Benchmark for beta-MoB

Melting point. Experiment gives 2873 K (polycrystal, Pirani technique under helium), 2550 °C, or 2823 K (β) and 2872 K (β, orthorhombic, congruent). Calculations give 2686 K with r2SCAN.

Band gap. Measurements give 0 eV (β, metallic, no gap). Calculations give 0.00 eV with r2SCAN+SOC, 0.00 eV with HSE06, 0.00 eV with optB88-vdW, 0.00 eV with revTPSS, 0.00 eV with optB86b-vdW, 0.00 eV with PBEsol, 0.00 eV with r2SCAN+rVV10, 0.00 eV with r2SCAN, 0.00 eV with rev-vdW-DF2, 0.00 eV with r2SCAN-L, 0.00 eV with LDA, 0.00 eV with PBEsol+DMFT, 0.00 eV with PBE and 0.00 eV with RPBE.

Density. Experiment gives 8.4 g/cm³ (β) and 8.5 g/cm³ (β, orthorhombic). Calculations give 8.53 g/cm³ with PBE, 8.606 g/cm³ with r2SCAN, 8.65 g/cm³ with r2SCAN+rVV10, 8.721 g/cm³ with PBEsol and 8.58 g/cm³ with optB86b-vdW.

Resistivity at 300 K. In the lab it is 25 μΩ cm (β, 298 K) and 24 μΩ cm (β). Calculations give 12.8 μΩ cm with r2SCAN and 12.55 μΩ cm with PBEsol.